Computed values

Crystal	Symmetry	System	Functional	Remark	Result	experimental value
Ta<sub>3</sub>C<sub>2</sub>	#166	without spin polarization	r²SCAN	-	G-modulus 173 GPa; tensile modulus 432 GPa	-
Li<sub>4</sub>CrO<sub>5</sub>	#2	-	r²SCAN	-	formation energy per atom -2.05 eV/atom	-
Cd3ZnS4	P-43m	-	r2SCAN+rVV10	-	formation energy per atom -0.82 eV/atom	-
Tm3Al5O12	Ia-3d	-	r²SCAN	4f moments left out	net magnetization 0.00 μ_B/atom	-
AlCl3	Cmcm	-	r²SCAN	-	electronic part of the relative permittivity at the r²SCAN level 3.03	-
paraelectric LiNbO<sub>3</sub>	-	-	HSE	-	computed smallest direct gap 4.05 eV	LiNbO3 (R3c): smallest direct gap = 4.12 eV (optical absorption)
MgHg3Se4	P-43m	-	HSE	-	computed smallest direct gap 0.77 eV	-
InAsTe<sub>3</sub>	#156	-	r2SCAN+rVV10	-	density 6.33 g/cc; cohesive energy per atom 2.82 eV/atom; N(E<sub>F</sub>) 0.055 per eV per atom	-
Li2MgGeTe4	I-4	-	r2SCAN+rVV10	-	V/N 31.0 A^3/atom	-
2H-WSe<sub>2</sub>	#194	-	vdW-DF-cx	-	energy cost of exfoliation per unit area (ΔE<sub>exf</sub>) 24.2 meV/Å²; single-layer E<sub>vac</sub> − E<sub>VBM</sub> (E<sub>vac</sub> − E<sub>F</sub> for a metal) 5.22 eV; net magnetic moment per unit area of a freestanding monolayer 0 μB per nm²; computed offset of the lowest direct gap above the band gap E<sub>g</sub> in a free-standing single layer 0.02 eV; computed band gap increase from bulk to freestanding monolayer 0.73 eV	-
Nb<sub>4</sub>GaC<sub>2</sub>	#194	-	r²SCAN	-	incompressibility 209 GPa	-
Ta<sub>2</sub>CrB<sub>2</sub>	#127	-	GGA-PBEsol	-	formation energy per atom -0.75 eV/atom	-